| formula | symmetry | case | functional | remark | result | experimental value |
|---|---|---|---|---|---|---|
| hcp Ni | P63/mmc | - | PBEsol | - | lattice constant a 2.446 Å; unit-cell parameter c 4.014 Å; ρ 9.370 g/cm³; average nearest-neighbor distance 2.446 Å; d$_{min}$(Ni–first shell) 2.446 Å; longest Ni bond length in the first coordination shell 2.454 Å | a = 2.495, c = 4.088 Å (α, hcp, 298 K); Ni (cubic, Fm-3m): density = 8.9 g/cm³ (293 K) |
| BiVS4 | P-6m2 | +2.4% uniaxial strain along [11-20] | PBE+D3(BJ) | - | lattice constant a 3.425 Å; unit-cell parameter c 11.72 Å; ρ 5.346 g/cm³; average nearest-neighbor distance 2.563 Å; d$_{min}$(S–first shell) 2.415 Å; longest S bond length in the first coordination shell 2.717 Å | - |
| CuAu-I-type GaAs$_{0.5}$Sb$_{0.5}$ | - | - | r2SCAN | - | lattice constant a 4.175 Å; unit-cell parameter c 5.902 Å; ρ 5.425 g/cm³; average nearest-neighbor distance 2.529 Å; d$_{min}$(Ga–first shell) 2.499 Å; longest Ga bond length in the first coordination shell 2.616 Å | - |
| alpha-gallium mononitride | - | [11-20] axis strained uniaxially by +1% | PBEsol | - | lattice constant a 3.183 Å; unit-cell parameter c 5.177 Å; ρ 6.083 g/cm³; average nearest-neighbor distance 1.947 Å; d$_{min}$(N–first shell) 1.947 Å; longest N bond length in the first coordination shell 1.954 Å | unstrained GaN (P63mc): a = 3.19 Å (300 K), density = 6.1 g/cm³ (298 K) |
| ordered Hf$_{0.5}$Zr$_{2.5}$Ti$_2$Si$_3$ | Amm2 | ε$_{biax}$ = +3% in the (001) plane | PBE | - | lattice constant a 5.481 Å; unit-cell parameter b 13.88 Å; unit-cell parameter c 7.680 Å; ρ 5.653 g/cm³; average nearest-neighbor distance 2.712 Å; d$_{min}$(Si–first shell) 2.695 Å | - |
| α-ytterbium(II) hydride | - | [100] axis strained uniaxially by +1% | PBEsol | doubtful | lattice constant a 5.683 Å; unit-cell parameter b 3.470 Å | YbH2 (Pnma): a = 5.871, b = 3.561, c = 6.763 Å (diffraction, on the paper's own axes) |
| ZnGaAlS4 | I-4 | - | LDA | - | lattice constant a 5.186 Å; unit-cell parameter c 10.28 Å; ρ 3.487 g/cm³; average nearest-neighbor distance 2.263 Å | - |
| MnFeNi | Imm2 | +1.2% biaxial strain in the (001) plane | PBEsol | doubtful | lattice constant a 2.440 Å; unit-cell parameter b 3.503 Å; unit-cell parameter c 7.224 Å; ρ 9.116 g/cm³; average nearest-neighbor distance 2.388 Å; d$_{min}$(Mn–first shell) 2.384 Å | - |
| CaO$_5$PbSTi$_2$ | Amm2 | - | PBE | - | lattice constant a 3.634 Å; unit-cell parameter b 8.673 Å; unit-cell parameter c 9.611 Å; ρ 4.989 g/cm³; average nearest-neighbor distance 2.030 Å | - |
| Co$_3$GeSi$_2$Ti$_3$ | P-62m | P = 3 GPa | PBEsol | - | lattice constant a 5.944 Å; unit-cell parameter c 3.719 Å; ρ 6.555 g/cm³; average nearest-neighbor distance 2.382 Å; d$_{min}$(Co–first shell) 2.281 Å; longest Co bond length in the first coordination shell 2.939 Å | - |
| La$_2$O$_6$PbSn | R-3 | ε$_{biax}$ = +1% in the (0001) plane | PBEsol | - | lattice constant a 6.214 Å; unit-cell parameter c 14.43 Å; ρ 7.222 g/cm³; average nearest-neighbor distance 2.191 Å; d$_{min}$(Sn–first shell) 2.093 Å; longest Sn bond length in the first coordination shell 2.093 Å | - |
| RbLaTi2O6 | P4/mmm | - | PBE | - | lattice constant a 3.968 Å; unit-cell parameter c 7.899 Å; ρ 5.556 g/cm³; average nearest-neighbor distance 2.130 Å | - |
| ordered In$_{0.25}$Al$_{0.75}$Sb | Pmm2 | ε$_{biax}$ = -0.75% in the (100) plane | PBE | - | lattice constant a 4.503 Å; unit-cell parameter b 8.889 Å; unit-cell parameter c 6.262 Å; ρ 4.524 g/cm³; average nearest-neighbor distance 2.703 Å; d$_{min}$(In–first shell) 2.827 Å | - |
| T-lanthanum copper oxide | I4/mmm | ε$_{biax}$ = +2% in the (001) plane | PBE | - | lattice constant a 3.896 Å; unit-cell parameter c 12.95 Å; ρ 6.846 g/cm³; average nearest-neighbor distance 2.137 Å; d$_{min}$(Cu–first shell) 1.948 Å; longest Cu bond length in the first coordination shell 1.948 Å | unstrained La2CuO4 (Cmce): density = 7.03 g/cm³ (single crystal, annealed in N2); unstrained La2CuO4 (tetragonal, I4/mmm): a = 3.814, c = 13.15 Å (tetragonal approximation of orthorhombic structure) |
| fcc iridium | - | - | PBEsol | - | lattice constant a 3.833 Å; ρ 22.66 g/cm³; average nearest-neighbor distance 2.711 Å; minimum nearest-neighbour distance for Ir 2.711 Å | a = 3.839 Å (fcc, synthetic), density = 22.5 g/cm³ (given as specific gravity) |
| TiGaSb | Fdd2 | +2.4% biaxial strain in the (010) plane | PBEsol | - | lattice constant a 5.382 Å; unit-cell parameter b 9.110 Å; unit-cell parameter c 9.114 Å; ρ 7.115 g/cm³; average nearest-neighbor distance 2.725 Å; d$_{min}$(Ti–first shell) 2.712 Å | - |
| Ge$_2$O$_8$SiZr | Cmmm | ε$_{biax}$ = -1.6% in the (001) plane | PBEsol | - | lattice constant a 6.118 Å; unit-cell parameter b 6.319 Å; unit-cell parameter c 5.975 Å; ρ 5.644 g/cm³; average nearest-neighbor distance 1.852 Å; d$_{min}$(Ge–first shell) 1.868 Å | - |
| LaYS3 | P3m1 | - | PBE | - | lattice constant a 4.521 Å; unit-cell parameter c 7.105 Å; ρ 4.278 g/cm³; average nearest-neighbor distance 2.794 Å | - |
| ordered In$_{0.8}$Ga$_{0.2}$P$_{0.2}$Sb$_{0.8}$ | Cm | ε$_{biax}$ = -2% in the (010) plane | PBE | - | lattice constant a 14.74 Å; unit-cell parameter b 4.605 Å; unit-cell parameter c 10.88 Å; ρ 5.429 g/cm³; average nearest-neighbor distance 2.665 Å; d$_{min}$(Sb–first shell) 2.653 Å | - |
| Cu$_2$ZnSnS$_4$ (copper zinc tin sulphide) | I-4 | ε$_{biax}$ = -1% in the (001) plane | PBEsol | - | lattice constant a 5.329 Å; unit-cell parameter c 10.91 Å; ρ 4.713 g/cm³; average nearest-neighbor distance 2.301 Å; d$_{min}$(Cu–first shell) 2.274 Å; longest Cu bond length in the first coordination shell 2.276 Å | unstrained Cu2ZnSnS4 (I-4): a = 5.434, c = 10.838 Å (single crystal, off-stoichiometric, Cu/(Zn+Sn)=0.99, Zn/Sn=0.90); unstrained Cu2ZnSnS4 (kesterite, I-4): density = 4.564 g/cm³ (300 K, X-ray) |
| Hf4SSe7 | Cm | +1.2% biaxial strain in the (100) plane | PBE+D3(BJ) | - | lattice constant a 24.88 Å; unit-cell parameter b 3.751 Å; unit-cell parameter c 6.479 Å; ρ 7.386 g/cm³; average nearest-neighbor distance 2.644 Å; d$_{min}$(Se–first shell) 2.672 Å | - |
| CHfTi | R3m | - | PBE | - | lattice constant a 3.199 Å; unit-cell parameter c 15.06 Å; ρ 8.898 g/cm³; average nearest-neighbor distance 2.175 Å; d$_{min}$(Hf–first shell) 2.271 Å; longest Hf bond length in the first coordination shell 2.271 Å | - |
| ordered MoTe$_{0.75}$S$_{1.25}$ | Cm | - | PBE+D3(BJ) | - | lattice constant a 26.33 Å; unit-cell parameter b 3.274 Å; unit-cell parameter c 5.611 Å; ρ 6.454 g/cm³; average nearest-neighbor distance 2.474 Å; lattice angle β of the conventional cell 99.52 deg | - |
| LaNi$_2$Zn | P6$_3$/mmc | ε$_{biax}$ = +1.2% in the (0001) plane | PBEsol | - | lattice constant a 5.256 Å; unit-cell parameter c 15.97 Å; ρ 8.389 g/cm³; average nearest-neighbor distance 2.605 Å; d$_{min}$(La–first shell) 2.938 Å; longest La bond length in the first coordination shell 3.357 Å | - |